Calculated properties

At the GGA-PBEsol level, t-HfO$_2$ (-1.6% uniaxial strain along [100]) shows a total energy per atom referenced to zero strain of 2.095 meV per atom and an applied uniaxial stress (σ > 0 for tension) of -3.897 GPa.
At the MS2 level, the Ti-Nb-Ru-Al compound TiNb$_3$Ru$_8$Al$_4$ (R$\bar{3}$m, #166) shows an atomic volume of 14.4 Å³ per atom.
According to GGA-PBEsol, Mg3ZnO4 (Cmmm) has a theoretical E$_g$^dir of 3.342 eV.
At the GGA-PBEsol level, Ni$_2$Pd$_2$GeSi$_3$ (Pm, #6) (+3% biaxial strain in the (001) plane, other dimensions held) shows a density of states within about 0.2 eV of the Fermi energy of 0.299 states/eV per atom, a total energy per atom referenced to zero strain of 25.91 meV per atom and a mean in-plane stress σ$_∥$ (positive = tensile) of 9.611 GPa.
At the r²SCAN level, the Fe-Co-Ni-Au compound FeCo$_2$Ni$_4$Au (Pmm2, #25) shows a magnetic moment of 1.15 Bohr magnetons per atom.
According to PET-OMat-S (machine-learned potential), the tantalum vanadium oxide TaVO$_4$ (P$\bar{4}$2$_1$m, #113) (remark: without LO-TO splitting) has a highest optical phonon frequency at Γ of 817 cm-1.
At the SevenNet-l3i5 (machine-learned potential) level, HfZrO4 (P21/c) shows an atomic volume of 13.0 Å³ per atom.
According to GGA-PBE, the niobium arsenide NbAs$_2$ (C2/m, #12) has an atomic volume of 18.5 Å³ per atom. Experiment gives it a volume of 18.01 Å³/atom (295 K, diffraction).
According to LDA (VWN), ScInPI (P4mm, #99) has a density of states within about 0.2 eV of the Fermi energy of 0.105 states/eV per atom.
According to MACE-MPA-0 (machine-learned potential), the yttrium lanthanum oxide Y$_3$LaO$_6$ (R3, #146) has an atomic volume of 15.6 Å³ per atom.
At the GGA-PBEsol level, Nb$_2$CAl MAX phase (P6$_3$/mmc, #194) shows a formation energy per atom of -0.60 eV/atom.
At the GGA-PBEsol level, Ti$_5$CN$_4$ (C2/m, #12) (-2% biaxial strain in the (001) plane) shows an atomic volume of 9.1 Å³ per atom.
At the GGA-PBE level, Zr$_2$GeSiO$_8$ (I$\bar{4}$, #82) (-1.2% uniaxial strain along [001]) shows a theoretical E$_g$^dir of 4.227 eV.
According to HSE, KAgH2O2 (Pm) has a theoretical E$_g$^dir of 2.691 eV.
According to SevenNet-l3i5 (machine-learned potential), Sc2InAlO6 (R3) (R3 order with 23% unlike pairs) has an atomic volume of 11.5 Å³ per atom.
According to rev-vdW-DF2, the strontium zirconium tin oxide Sr$_2$ZrSnO$_6$ (P4mm, #99) (remark: doubtful: it includes the strain energy of another functional's geometry) has a formation energy per atom of -2.96 eV/atom.
At the rSCAN level, SbGaAs2 (R3m) shows an atomic volume of 29.9 Å³ per atom.
According to GLLB-SC, the cesium lead chloride CsPb$_2$Cl$_5$ (I4/mcm, #140) (at 3 GPa) has an effective mass of electrons of 0.55 m0.
At the SevenNet-0 (machine-learned potential) level, high quartz (SiO$_2$) (+1.2% biaxial strain in the (10-10) plane) shows an atomic volume of 14.2 Å³ per atom. Measurements on unstrained SiO2 (P6222) find a volume of 13.23 Å³/atom (diffraction).
At the MACE-MPA-0 (machine-learned potential) level, the tin nitride Sn$_3$N$_4$ (I$\bar{4}$3d, #220) shows an atomic volume of 15.5 Å³ per atom.
According to PET-OMat-S (machine-learned potential), the Ca-Pb compound Ca$_3$Pb (Pm$\bar{3}$m, #221) (-1% biaxial strain in the (110) plane) has an atomic volume of 32.5 Å³ per atom.
According to GGA-PBE, cubic perovskite SnPbO$_3$ (remark: without LO-TO splitting) has a highest optical phonon frequency at Γ of 636 cm-1.
At the MACE-MPA-0 (machine-learned potential) level, YLaAl2O6 (P-3m1) shows an elastic stiffness coefficient c$_{44}$ of 114.7 GPa, a VRH Poisson's ratio of 0.389, a longitudinal wave speed c$_L$ in a polycrystal of 6.332 km s⁻¹, a transverse wave speed c$_T$ in a polycrystalline solid of 2.699 km s⁻¹ and a Debye temperature from elastic constants of 387.5 K.
At the GGA-PBEsol level, the sodium manganese telluride Na$_6$MnTe$_4$ (P6$_3$mc, #186) (no spin) shows a lattice parameter along the a axis of 9.917 Å, a c-axis length of 7.410 Å, a ρ$_{calc}$ of 3.701 g/cm³ and an avg. NN distance r$_{NN}$ of 2.855 Å. Measurements on Na6MnTe4 (P63mc) find a = 10.14, c = 7.748 Å.
At the DFT-LDA level, VFe (Pm-3m) shows an atomic volume of 11.1 Å³ per atom. Experimentally, it has a volume of 12.32 Å³/atom (diffraction).
At the PET-OMat-S+D3(BJ) (machine-learned potential) level, α-GaPO$_4$ (+2.4% biaxial strain in the (0001) plane) shows a total energy per atom referenced to zero strain of 3.183 meV per atom and a mean in-plane stress σ$_∥$ (positive = tensile) of 1.582 GPa.
According to GGA-PBEsol, Ba3BPO3 (P63/mmc) has an atomic volume of 21.6 Å³ per atom. Measurements on it find a volume of 22.13 Å³/atom (diffraction).
According to PBE+D3(BJ), Zr2Br5Cl3 (P1) (+1.2% biaxial strain in the (010) plane) has a longest center-to-vertex distance in the Cl coordination polyhedron of 2.682 Å and an out-of-plane strain normal to (010) of -0.455 %.
At the rigid-ion Morse (force field) level, ordered Sn$_{0.25}$Si$_{0.75}$O$_2$ (Cmmm, #65) (remark: without LO-TO splitting) shows a highest optical phonon frequency at Γ of 996 cm-1.
According to GGA-PBE, ordered Ta$_{0.25}$Nb$_{0.75}$C (Pmmm, #47) (on the lattice of TaNb3N4) has a density of states within about 0.2 eV of the Fermi energy of 0.331 states/eV per atom.
At the SevenNet-0 (machine-learned potential) level, InCu3O2 (Pmma) shows a lowest optical-branch frequency at the BZ center (negative for an imaginary mode) of 29.15 cm-1.
According to PBE+D4, ordered AlSe$_{0.5}$S$_{0.5}$ (R3m, #160) (+2.4% biaxial strain in the (0001) plane) has a reciprocal of the direction-averaged inverse hole effective mass of 0.443 m0, a total energy per atom referenced to zero strain of 9.853 meV per atom and a mean in-plane stress σ$_∥$ (positive = tensile) of 2.783 GPa.